CrFe2CoNi8 (P4/mmm) / PBE / formation energy 0.0 eV/atom
YNbSe2Te2 (P-6m2) / LDA / density of states within about 0.2 eV of the Fermi level 0.981 states/eV per atom
LuGaAl₂O₆ (#146) / PBE / lattice constant a 5.065 Å / lattice constant c 13.78 Å / density 6.421 g/cm³ / mean distance to the nearest neighbour 1.933 Å / shortest distance from Al to its first shell of neighbours 1.866 Å / longest distance from Al to its first shell of neighbours 2.022 Å
ordered Si₀.₅Ge₀.₅ (#156) / PET-OMat-S (machine-learned potential) / volume 22 Å³/atom
ordered Cs₀.₅Rb₀.₅Cl₄ (#7), biaxial ε∥ = +0.75%, (100) plane / PBE / energy relative to the unstrained cell -0.219 meV/atom / mean in-plane stress, positive in tension 0.052 GPa
Ni8Ge5Si3 (Pm), +1.5% shear strain between [100] and [010] / LDA / density of states within about 0.4 eV of the Fermi level 0.317 states/eV per atom
ordered Sc₀.₈In₀.₂N (#139), biaxial ε∥ = +0.75%, (001) plane / PBEsol / calculated smallest direct gap 0.193 eV
CrMnSTe (#156) / LAK / magnetic moment 0.2 μB/atom
HfTi₂CN₂ (#164) / PBEsol / volume 10 Å³/atom
Ta₃VS₁₀ (#99) / SevenNet-0 (machine-learned potential) / volume 33 Å³/atom
hexagonal nickel(II) telluride / PBEsol / density 8.748 g/cm³ / mean distance to the nearest neighbour 2.611 Å / lattice constant a 3.971 Å / lattice constant c 5.179 Å / mean distance from the Ni site to its 8 nearest neighbours 2.622 Å [experimental value: density = 8.47 g/cm³ (imgreite, calculated from X-ray cell), a = 3.965 Å (NiAs type, X-ray powder diffraction)]
TiMoN (#74) / PBE / volume 12 Å³/atom
cuprous chromite (#12) / PBEsol / volume 10 Å³/atom [experimental value: CuCrO2 (R-3m): volume = 10.91 Å³/atom (diffraction)]
Cu2InAlO4 (P-3m1), +2% biaxial strain in the (10-10) plane / PBEsol (remark: without LO-TO splitting) / highest zone-center phonon 704 cm-1
boron phosphate (#4), under 15 GPa / PBEsol / lattice constant a 4.007 Å / lattice constant b 7.065 Å / lattice constant c 4.317 Å / density 3.239 g/cm³ / mean distance to the nearest neighbour 1.449 Å [experimental value: BPO4 (I-4) at ambient pressure: density = 2.81 g/cm³]
HfSnS4 (P-3m1), -1.2% biaxial strain in the (0001) plane / PBE0 / calculated band gap 2.5 eV
AuInSn₂ (#164) / LDA (remark: doubtful: it includes the strain energy of another functional's geometry) / formation energy -0.1 eV/atom
Mg₃Mn₆Ge₅ (#176) / PBE / magnetic moment 1.3 μB/atom
ordered Al₁.₅Ga₀.₅O₃ (#146) / PBE / volume 9 Å³/atom
Y₂CrMnO₆ (#187), biaxial ε∥ = +1.2%, (101̄0) plane / MACE-MPA-0 (machine-learned potential) / energy relative to the unstrained cell 2.437 meV/atom / mean in-plane stress, positive in tension 2.469 GPa
ordered In₀.₇₅Ga₀.₂₅Te₀.₅Se₀.₅ (#156), biaxial ε∥ = +0.5%, (0001) plane / PBE+D3(BJ) / strain normal to the (0001) plane -0.371 %
In₂GaAsSb₂ (#156), under 6 GPa / LDA / calculated band gap 0.0 eV
ZrTiCN (#123) / r2SCAN / bulk modulus 260 GPa
Cu₂AsBr (#160) / LDA / volume 19 Å³/atom
SrCaF4 (R-3m), +1.5% biaxial strain in the (0001) plane / PBEsol / volume 15 Å³/atom
HgAs₂O₆ (#162) / HSE06@PBE / calculated smallest direct gap 3.265 eV
Fe2CoPd (P4/mmm) / PBEsol / density 9.487 g/cm³ / mean distance to the nearest neighbour 2.479 Å / lattice constant a 2.695 Å / lattice constant c 6.676 Å / mean distance from the Pd site to its 14 nearest neighbours 2.762 Å
ordered HfS₀.₅Se₁.₅ (#5) / PBE / electron effective mass 1.12 m_e
Li₃ScAs₂Mo₂O₁₄ (#2) / LDA (remark: doubtful: it includes the strain energy of another functional's geometry) / formation energy -2.3 eV/atom
AgCuHgI₄ (#16), biaxial ε∥ = +1.6%, (100) plane / PBE0 / calculated band gap 1.7 eV
ordered Ba₀.₅Sr₀.₅ZrO₃ (#225), [110], [001] shear strain component = +2.25% / LDA / calculated smallest direct gap 3.071 eV
Cd3Ga2SnO8 (Cm), +2.4% biaxial strain in the (001) plane, other dimensions held / PBE+D3(BJ) / calculated smallest direct gap 0.460 eV